Simulation summary

GFN1-xTB (tight binding) predicts that InGaAs2 (space group P3m1) has a volume per atom of 25.2 Å^3/atom. LAK gives NbCu (space group Pm-3m) a volume per atom of 15.9 Å^3/atom. MACE-MPA-0 (machine-learned potential) gives Li₂TaSbO₆ (space group R3) a volume per atom of 10.8 Å^3/atom. PET-MAD-S 1.6 (machine-learned potential) gives ordered NbAs₀.₂₅P₀.₇₅ (space group C2) (+0.75% biaxial strain in the (010) plane) a volume per atom of 16.5 Å^3/atom. r2SCAN+rVV10 predicts that ordered Hf₀.₇₅Zr₀.₂₅O₂ (space group P4̄m2) has a volume per atom of 10.9 Å^3/atom. rigid-ion Morse (force field) gives 2H-CuAlO₂ (-1.5% uniaxial strain along [0001]) a volume per atom of 9.7 Å^3/atom. In the lab, unstrained CuAlO2 (P63/mmc) shows a volume of 9.99 Å³/atom (diffraction). WC predicts that the silver chloride AgCl (space group P6₃mc) has a volume per atom of 25.6 Å^3/atom. As measured, AgCl (Fm-3m) has a volume of 21.33 Å³/atom (diffraction). r2SCAN gives PbSiCSe (space group R3m) (at 2 GPa) a volume per atom of 22.7 Å^3/atom. PBEsol gives the potassium sodium bismuth fluoride K₂NaBiF₆ (space group P4/mmm) (at 6 GPa) a volume per atom of 16.5 Å^3/atom. r2SCAN+D3(BJ)-ATM gives ordered Si₀.₅Sn₀.₅ (space group Fm3̄m) a volume per atom of 21.8 Å^3/atom. r2SCAN predicts that the lithium thorium nitride Li₂ThN₂ (space group P3̄) (at 6 GPa) has a volume per atom of 12.4 Å^3/atom. Experiment gives Li2ThN2 (P-3) at ambient pressure a volume of 13.11 Å³/atom (diffraction). PBE predicts that the lithium iron hydride LiFeH₄ (space group Cmmm) has a volume per atom of 7.7 Å^3/atom.